Calculated properties

Rb2CsNbO4 in I-42m by GGA-PBEsol (remark: without LO-TO splitting) → highest optical phonon frequency at Γ 783 1/cm
Ba₂Ni₃O₅ in No. 71, fixed Ba₂Cu₃O₅ cell by r²SCAN → density of states within about 0.2 eV of the Fermi energy 0.284 states/eV per atom, spin polarization around the Fermi energy -7.31 %
Ga₆Al₂Se₅S₃ in No. 156 by SOGGA → hole effective mass mh* harmonically averaged over directions 0.549 m_0
Ti₃Ni₂Si₃Ge in No. 8 by PET-OMat-S (machine-learned potential) → average volume per atom 14 Å³ per atom
Pb2Sc2O5 in C2/m by LDA (remark: doubtful) → CBM effective mass 0.80 m_0
VRu2Ga in Fm-3m by MS0 → density of states within about 0.4 eV of the Fermi energy 0.201 states/eV per atom
Ta₆CuC₃S₆ in No. 12 by MACE-MPA-0 (machine-learned potential) → wavenumber of the lowest-lying optical phonon at the Brillouin zone centre (negative if imaginary) -51.56 1/cm
ordered Hf₀.₅Ti₀.₅Br₃ in No. 162, under biaxial strain of +4.5% in the (112̄0) plane by rev-vdW-DF2 (remark: doubtful: the k-mesh, or the interpolation on it, may be too coarse) → largest atomic spin magnetic moment 0.554 μ_B
Hf₂Sn₃Te₁₀ in No. 12 by HSE06+D3(BJ) → computed E_gap 0.0 eV
Ba₈LaYC₁₀ in No. 75 by GGA-PBEsol → density of states within about 0.4 eV of the Fermi energy 1.064 states/eV per atom
BeSiSb₂ in No. 38 by GGA-PBEsol → average volume per atom 24 Å³ per atom
Sn3CGe2 in P-4m2, +0.75% uniaxial strain along [001] by PET-OMAD-S (machine-learned potential) → strain-induced change in total energy 0.256 meV atom⁻¹, applied uniaxial stress (σ > 0 for tension) 0.481 GPa
BaCuTeO₆ in No. 162 by r2SCAN+D3(BJ) (remark: doubtful: it includes the strain energy of another functional's geometry) → ΔEf -1.2 eV per atom
CoS2O7 in P-1 by HSE → largest atomic spin magnetic moment 2.767 μ_B
Hf₃SiO in No. 63 by r²SCAN → ΔEf -1.6 eV per atom
C2H4O2SSe in Pc, -2% uniaxial strain along [010] by r2SCAN+D3(BJ) → average volume per atom 11 Å³ per atom [experiment: unstrained C2H4O2SSe (Pc): volume 11.87 Å³/atom (173 K, diffraction)]
Ti₃MoCN in No. 38 by GGA-PBEsol → lattice constant a 3.036 Å, cell length b 6.972 Å, length of lattice vector c 6.964 Å, ρ_calc 5.984 g/cm³, nearest-neighbor distance averaged over all atoms 2.057 Å
CdZn₃S₂Se₂ in No. 35, fixed PbZn₃S₂Se₂ cell by HSE → CBM effective mass 0.15 m_0
ZnRhSi₂ in No. 129 by SevenNet-l3i5 (machine-learned potential) → ΔEf -0.4 eV per atom
indium bismuthide in No. 87 by r²SCAN → lattice constant a 12.30 Å, length of lattice vector c 3.221 Å, ρ_calc 8.820 g/cm³, nearest-neighbor distance averaged over all atoms 3.179 Å
C6H6BFO2 in P21/c, +2% biaxial strain in the (010) plane, other dimensions held by rVV10 (remark: doubtful) → CBM effective mass 2.95 m_0
Ir₂Cu₃Al₃ in No. 156, under biaxial strain of +0.5% in the (0001) plane by PET-OMAD-S (machine-learned potential) → strain-induced change in total energy 0.506 meV atom⁻¹, ⟨σ∥⟩ (tension positive) 1.437 GPa
Pt₂NiGe in No. 69 by MS1 (remark: doubtful: it includes the strain energy of another functional's geometry) → ΔEf -0.4 eV per atom
ordered NiBr₀.₅Cl₁.₅ in No. 2, ordered P1̄ structure with 50% unlike-atom pairs by MS1 (remark: doubtful: it includes the strain energy of another functional's geometry) → relative energy taking the P1 atomic ordering with 50% unlike-species pairs as zero -1.614 meV atom⁻¹